Computed values

At the DFT-HSE06 level, RbKNaAs [#216] shows a computed band gap Eg of 1.15 eV.
According to r2SCAN+rVV10, Ba2Co2Zn [#166] has a DOS within ~0.2 eV of EF of 0.495 states/eV per atom, a spin polarization near the Fermi level of 33.62 % and a maximum local spin moment of 1.716 μ_B.
According to DFT-HSE06, Li5CuO4 [C2/m] (-1.5% biaxial strain in the (100) plane) has a cell length a of 4.653 angstrom, a unit cell dimension b of 9.008 angstrom, a c-axis lattice parameter of 4.521 angstrom, a density of 2.941 g/cc, an average nearest-neighbour interatomic distance of 1.874 angstrom and a minimum first-shell distance around O of 1.833 angstrom.
At the DFT-HSE06 level, Ti2AuAg3 [#99] (fixed Sc2AuAg3 cell) shows a computed band gap Eg of 0.00 eV.
According to DFT-r2SCAN, ferroelectric LiNbO3 (-0.5% (11-20) biaxial strain) has a lowest zone-centre optic mode frequency (negative when imaginary) of 156.0 1/cm.
At the PET-OMat-S (machine-learned potential) level, In4AlP4Sb [#160] shows a lowest zone-centre optic mode frequency (negative when imaginary) of 35.41 1/cm.
According to HSE12s+SOC, Hf2NbCN2 [#107] has a computed band gap Eg of 0.00 eV.
According to BEEF-vdW, Sn3STe5 [P3m1] has an enthalpy of formation of -0.10 eV per atom.
At the BEEF-vdW level, YCu3Al2 [P6/mmm] shows a DOS within ~0.2 eV of EF of 0.474 states/eV per atom.
At the DFT (LDA) level, AgGaSn [Fmmm] (remark: doubtful: it includes the strain energy of another functional's geometry) shows an enthalpy of formation of 0.05 eV per atom.
According to DFT-PBEsol, RbVBr6 [#12] (fixed RbVCl6 cell) has an average nearest-neighbour interatomic distance of 2.524 angstrom and a mean radius of the first coordination shell around the bromine site of 2.403 angstrom.
According to r2SCAN+SOC, In4NSb3 [#25] has a DOS within ~0.2 eV of EF of 0.093 states/eV per atom.
At the DFT-PBEsol level, tetragonal BaWO4 shows an elastic stiffness c44 of 26.74 GPa, a Poisson's ratio (Voigt–Reuss–Hill average) of 0.325, a longitudinal sound speed in the polycrystalline material of 3.863 km/s, a speed of sound (shear waves, polycrystal) of 1.969 km/s and a ΘD (elastic) of 258.2 K.
At the r2SCAN+SOC level, YTi3 [#194] shows a volume per atom of 20.7 Å³ per atom.
At the DFT-PBEsol level, CuBC4N4 [#215] (+2.4% (111) biaxial strain) shows a volume per atom of 15.7 Å³ per atom.
At the HSE12s level, Nb4Pt [#87] shows a computed band gap Eg of 0.00 eV.
According to DFT-PBEsol, SnV3C2Ge2 [Pmm2] (remark: without LO-TO splitting) has a highest-frequency Γ mode without LO–TO splitting of 701 1/cm.
At the r2SCAN+rVV10 level, SeS2 [#5] (uniaxial [010] strain of +0.5%) shows a computed direct band gap of 2.081 eV.
According to DFT-PBEsol, TaNi2Ga [#123] has a lowest zone-centre optic mode frequency (negative when imaginary) of 126.0 1/cm, a phonon-induced electrical resistivity parallel to the basal plane at room temperature of 11.98 uOhm cm, a phonon-limited resistivity along the c axis at room temperature of 14.66 uOhm cm, an electron-phonon coupling constant λ of 0.423 and an electron MFP at room temperature of 7.075 nm.
According to MACE-MPA-0 (machine-learned potential), ZnCN2 [#122] (under 6 GPa) has a volume per atom of 12.3 Å³ per atom. Experiment gives ZnCN2 (I-42d) at ambient pressure a volume of 13.16 Å³/atom (293 K, diffraction).
At the HSE12s level, Pt5Si [#2] shows a DOS within ~0.4 eV of EF of 0.541 states/eV per atom.
At the mBEEF level, Sn2Sb2Te5 [#164] (remark: doubtful: it includes the strain energy of another functional's geometry) shows an enthalpy of formation of -0.17 eV per atom.
At the DFT-r2SCAN level, TaCu3 [#221] (fixed VCu3 cell) shows an average nearest-neighbour interatomic distance of 2.611 angstrom and a Ta-site bond length averaged over the 12 nearest neighbours of 2.611 angstrom.
According to DFT-r2SCAN, KBiF6 [P312] (remark: doubtful: it relaxed to a cell whose proportions differ from the given one's by over 8%) has an elastic stiffness c11 of 10.88 GPa, an elastic stiffness c12 of 6.81 GPa, an elastic stiffness c13 of 13.30 GPa, an elastic stiffness c33 of 30.33 GPa and an elastic stiffness c44 of 14.16 GPa.
At the r2SCAN+rVV10 level, rhombohedral graphite (C) (-0.8% (0001) biaxial strain) shows a cell length a of 2.438 angstrom, a c-axis lattice parameter of 10.01 angstrom, a density of 2.324 g/cc, an average nearest-neighbour interatomic distance of 1.407 angstrom, a minimum first-shell distance around C of 1.407 angstrom and a maximum first-shell bond length around carbon of 1.407 angstrom. In the lab, unstrained C (graphite, rhombohedral, R-3m) shows a = 2.456, c = 10.044 Å (hexagonal axes). In the lab, unstrained C (phase not stated) shows a density of 3.5 g/cm³ (293 K, higher of two allotrope values).
At the HISS+SOC level, Pt2B [#194] shows a volume per atom of 12.5 Å³ per atom.
At the rVV10 level, Sr2SCl2 [P-3m1] (on the lattice of Ca2SCl2) shows a lowest zone-centre optic mode frequency (negative when imaginary) of 89.95 1/cm.
According to DFT-r2SCAN, Cs2KCuF6 [Fm-3m] (-1.6% biaxial strain in the (111) plane) has a magnetic moment per atom of 0.20 Bohr magnetons per atom.
According to r2SCAN+rVV10, Zn3CoN [#123] has a volume per atom of 12.3 Å³ per atom.
According to DFT-r2SCAN, BeHg3S4 [#121] (-0.5% (001) biaxial strain) (remark: without LO-TO splitting) has a highest-frequency Γ mode without LO–TO splitting of 494 1/cm.
At the DFT-HSE06 level, VIrCo [#194] (ε_biax = +1.5% in the (0001) plane, all other strains zero) shows a computed band gap Eg of 0.00 eV.
At the DFT-r2SCAN level, Mo3S4Se2 [P3m1] shows a DOS within ~0.2 eV of EF of 0.436 states/eV per atom.